- ordered LuTe0.5S0.5 [No. 166]: HSE atomic volume 23.3 Å^3/atom
- Cr2N4NbW4Zr [No. 107]: GGA-PBEsol atomic volume 11.6 Å^3/atom
- CuPtCo2O4 [P2/c], at 4 GPa: MACE-MPA-0 (machine-learned potential) atomic volume 10.3 Å^3/atom
- CuNi3P4Sr2 [No. 115]: PET-OMat-S (machine-learned potential) atomic volume 15.8 Å^3/atom
- F3P [No. 40], +1.5% biaxial strain in the (100) plane: rev-vdW-DF2 atomic volume 17.3 Å^3/atom
- Hf3N7V4 [No. 12]: r²SCAN atomic volume 10.2 Å^3/atom
- ordered Cd0.2Hg0.8Se0.4Te0.6 [No. 119]: GGA-PBEsol atomic volume 32.2 Å^3/atom
- GaLiNiRh [No. 216]: PET-OMat-S (machine-learned potential) atomic volume 12.3 Å^3/atom
- Al5AsN3P [No. 44], +1% biaxial strain in the (010) plane: GGA-PBEsol atomic volume 14.2 Å^3/atom
- CoCrPPt4 [No. 123]: GGA-PBEsol (remark: doubtful) atomic volume 14.1 Å^3/atom
- AgSbSr [No. 187]: PET-MAD-S 1.6 (machine-learned potential) atomic volume 28.8 Å^3/atom; vs experiment: AgSbSr (P63/mmc): volume 27.93 Å³/atom (diffraction)
- Al4Co5Fe [No. 123], at 5 GPa: GGA-PBEsol atomic volume 11.0 Å^3/atom
- BaF6Ir [No. 166], +3% uniaxial strain along [11-20]: GGA-PBEsol atomic volume 14.7 Å^3/atom; vs experiment: unstrained BaF6Ir (R-3): volume 14.38 Å³/atom (293 K, diffraction)
- ordered Mg0.5Hg0.25Zn0.25S [No. 160], R3m order with 40% unlike pairs: HSE atomic volume 22.8 Å^3/atom
- CoSc6Zn5 [No. 71]: GGA-PBEsol atomic volume 17.4 Å^3/atom
- MnP-type GePd [No. 62], -2.4% biaxial strain in the (001) plane: SevenNet-0 (machine-learned potential) atomic volume 16.4 Å^3/atom; vs experiment: unstrained GePd (Pnma): volume 15.75 Å³/atom (diffraction)
- CoNb6 [No. 139], -0.75% uniaxial strain along [001]: GGA-PBEsol atomic volume 16.3 Å^3/atom
- WMo2Ni2 [I4mm]: GGA-PBEsol atomic volume 13.4 Å^3/atom
- Fe6GaTl [No. 123]: r²SCAN atomic volume 13.2 Å^3/atom
- CoPd3Pt3 [R3m], spins alternating (0001) planes: r²SCAN atomic volume 14.6 Å^3/atom
- Al2LaSi2 [No. 123]: PET-OMAD-S (machine-learned potential) atomic volume 18.7 Å^3/atom
- η-Cu2In [P63/mmc]: r²SCAN atomic volume 14.9 Å^3/atom
- BaSrCrSnO6 [F-43m], +3% biaxial strain in the (001) plane: MACE-MPA-0 (machine-learned potential) atomic volume 13.7 Å^3/atom
- Cu5Ni2Pd [No. 139]: vdW-DF3-opt1 atomic volume 11.5 Å^3/atom